Within bond-order (force field), wurtzite ZnTe [P63mc] is found to have a mean atomic volume of 27 Å³ per atom. When it is measured, the volume is 27.59 Å³/atom (diffraction).